With DFT (r2SCAN), we obtain for tetragonal ordered Sc0.5Al0.5N (space group P4/mmm) a calculated band gap of 1.13 eV.
Calculations on a (010) slab of monoclinic Al3BP4 (space group Cm) (slab thickness = 5.6 Å) with DFT (PBE) yield a calculated band gap of 0.74 eV.
Experiment gives bulk PbS0.5Se0.5 (alloy, Fm-3m) a band gap of 0.33 eV (300 K). With DFT (r2SCAN), we obtain for a (11-20) slab of rhombohedral ordered PbS0.5Se0.5 (space group R-3m) (slab thickness = 8.6 Å) a calculated band gap of 1.51 eV.
In the lab, bulk Sb2S3 (antimonite, Pnma) shows a band gap of 1.7 eV. With revPBE+D3(BJ), we obtain for a sheet of monoclinic Sb2S3 (space group C2/m) (1 layer thick) a calculated band gap of 1.35 eV.
Calculations on orthorhombic Cu3TaSe2S2 (space group Cmm2) with DFT (PBE) yield a calculated band gap of 1.69 eV.
With hybrid DFT (HSE06), we obtain for monoclinic MoW2Se3Te3 (space group Cm) a calculated band gap of 1.27 eV.
Calculations on ZrMo2O8 (space group P-3m1) with HSE06@PBE yield a calculated band gap of 4.96 eV.
Calculations on In4Al4P4SbAs3 (space group Cm) with B3LYP yield a calculated band gap of 1.77 eV.
Calculations on a (110) slab of cubic AuAlGa (space group F-43m) (slab thickness = 4.3 Å) with WC yield a calculated band gap of 0.00 eV.
Experiment gives bulk CdS (hexagonal, P63mc) a band gap of 2.42 eV. Calculations on a (11-20) slab of wurtzite CdS (space group P63mc) (slab thickness = 10.5 Å) with HSE06@PBE yield a calculated band gap of 2.55 eV.
With GW (G0W0@PBE), we obtain for cubic Ba2TiSnO6 (space group Fm-3m) a calculated band gap of 4.27 eV.
With hybrid DFT (HSE06), we obtain for a (100) slab of tetragonal ordered Hf0.5Zr0.5Se2 (space group I-4m2) (slab thickness = 7.9 Å) (remark: doubtful: the cell's symmetry or starting geometry may have kept it from a lower structure) a calculated band gap of 1.09 eV.